Compound, Symmetry, Case, Functional, Calculated lowest direct bandgap [eV], expt.
rocksalt SrS, Fm-3m, -, PBE0@PBE, 4.701, "smallest direct gap = 4.83 eV (NaCl type, single crystal, 2 K, direct gap at X point)"
Mg2HgSeTe2, I-4m2, -, PBEsol, 0.738, -
cadmoselite (CdSe), -, -, B3LYP, 1.864, band gap = 1.74 eV (hexagonal)
alpha-GeTe, R3m, "+2.4% biaxial strain in (0001), no Poisson relaxation", r2SCAN, 0.906, -
MgCd2Se3, P3m1, -, HSE06@PBE, 1.871, -
delafossite CuGaO2, -, 10 GPa, GLLB-SC, 3.273, "CuGaO2 (Pna21) at ambient pressure: band gap = 1.47 eV (powder, diffuse reflectance absorption edge)"
γ-CuBr, -, 2 GPa, B3LYP, 1.941, "CuBr (zinc blende, F-43m) at ambient pressure: band gap = 2.91 eV (300 K)"
YSc2GaN4, Cmmm, -, PBE0, 2.256, -
fluorite CaF2, -, uniaxial strain ε = +1% along [001], GW (G0W0 from PBE), 10.94, "unstrained CaF2 (fluorite, Fm-3m): smallest direct gap = 11.7 eV (single crystal, Γ15-Γ1 interband transition, above exciton peak, reflection spectra)"
hexagonal LiO, -, -, BLYP+D3(BJ), 1.891, "optical gap = 3.0 eV (powder, 295 K, UV/Vis diffuse reflectance)"
MgZn2Se3, I-4m2, -, HSE06@PBE, 2.677, -
rocksalt ZnO, -, -, HSE06@PBE, 3.807, "ZnO (wurtzite, P63mc): band gap = 3.37 eV"
InAl2Sb3, I-4m2, -, B3LYP, 1.861, -
rocksalt RbCl, -, -, GW (G0W0 from LDA), 7.829, band gap = 8.2 eV (NaCl type)
cubic perovskite CsCaF3, -, -, HSE06@PBE, 9.379, -
NaInSe2, R-3m, at 4 GPa, HSE06@PBE, 2.151, -
half-Heusler LiZnP, -, -, HSE06@PBE, 2.593, -
beta-cristobalite SiO2, I-42d, -, rev-vdW-DF2, 5.740, "SiO2 (P42/mnm): optical gap = 8.75 eV (single crystal, 290 K, optical absorption threshold)"
zincblende ZnS, -, 3 GPa, WC, 2.217, "ZnS (β, F-43m) at ambient pressure: band gap = 3.54 eV (300 K)"
CuAu-ordered GaAlN2, -, +2.4% equibiaxial strain in (001), HSE06, 4.059, -
rock-salt CaS, Fm-3m, +0.75% biaxial strain in the (001) plane, GW (G0W0 from PBE), 4.978, unstrained CaS (Fm-3m): smallest direct gap = 5.34 eV
rocksalt RbF, -, -, PBE+D3, 5.640, band gap = 10.4 eV
HfPtSi, F-43m, +0.75% biaxial strain in the (111) plane, GW (G0W0 from PBE), 2.543, -
BeTe, F-43m, "+2% uniaxial strain along [111], other dimensions held", PBEsol, 3.334, "unstrained BeTe (zinc blende, F-43m): smallest direct gap = 4.1 eV (300 K, optical reflection)"